formula  symmetry  case  method  remark  result  measured
body-centered orthorhombic BeH2  -  -  HSEsol  -  bulk modulus 29 GPa  -
tetragonal V5Si3  -  -  r²SCAN  -  lattice constant a 9.361 Å; lattice constant c 4.702 Å  a = 9.428, c = 4.755 Å (tetragonal)
rocksalt SrS  Fm-3m  -  rVV10  without LO-TO splitting  highest zone-center phonon frequency 183 cm⁻¹  zone-centre TO phonon 194 cm⁻¹ (NaCl type)
barite (BaSO4)  -  -  PBE0  -  static dielectric constant 13.7  static permittivity 7.62 (principal axis I)
InBr3  C2/m  -  vdW-DF2  -  volume 34.7 Å³ per atom  volume 30.33 Å³/atom (diffraction)
AuTeI  P2_1/c  -  GGA-PBE  -  lattice constant a 8.025 Å; lattice constant b 7.885 Å; lattice constant c 7.416 Å; cell angle β 106.10 degrees  a = 7.313, b = 7.624, c = 7.255 Å (crystal structure determination, on the paper's own axes)
MnAl2O4 spinel  Fd-3m  -  optB88-vdW  in its own antiferromagnetic order  net magnetic moment 0.00 μB per atom  -
C15 TaV2  Fd-3m  -  r2SCAN0  -  net magnetic moment 0.52 μB per atom  -
rutile-type RuO2  -  -  RPBE  without LO-TO splitting  highest zone-center phonon frequency 654 cm⁻¹  highest zone-centre phonon 716 cm⁻¹ (rutile, single crystal, B2g, highest of Raman-active modes only, Raman scattering)
delafossite CuGaO2  R-3m  -  PBE+D3  without LO-TO splitting  highest zone-center phonon frequency 696 cm⁻¹  highest zone-centre phonon 729 cm⁻¹ (rhombohedral delafossite, Raman spectroscopy)
ReB4  P6_3/mmc  -  vdW-DF-cx  -  volume 8.0 Å³ per atom  -
alpha-Bi2O2(SeO3)  -  -  r2SCAN+D4  -  volume 15.9 Å³ per atom  volume 15.91 Å³/atom (293 K, diffraction)
anglesite (PbSO4)  Pnma  -  r2SCAN+rVV10  -  formation energy -1.64 eV per atom  formation enthalpy -918.4 kJ/mol (BaSO4 type, 298 K)
β-Ti3Au  -  r2SCAN-optimized structure  RPA  -  cohesive energy 4.59 eV per atom  -
covellite CuS  -  -  rev-vdW-DF2  without LO-TO splitting  highest zone-center phonon frequency 429 cm⁻¹  CuS (hexagonal covellite, P63/mmc): highest zone-centre phonon 471 cm⁻¹ (film, Raman spectroscopy)
BaCrO4  Pnma  -  rVV10  -  isotropic shear modulus 11.8 GPa; isotropic Young's modulus 33.0 GPa; isotropic Poisson's ratio 0.403; elastic constant C11 94.1 GPa; elastic constant C12 52.1 GPa; elastic constant C13 39.5 GPa  -